How well do first-principles methods describe LiMnInF6 (P321)?

Lattice constant c
- calculated, PBE+U: 4.846 Å
- experiment: 4.78 Å

Lattice constant a
- calculated, PBE+U: 9.172 Å
- experiment: 8.847 Å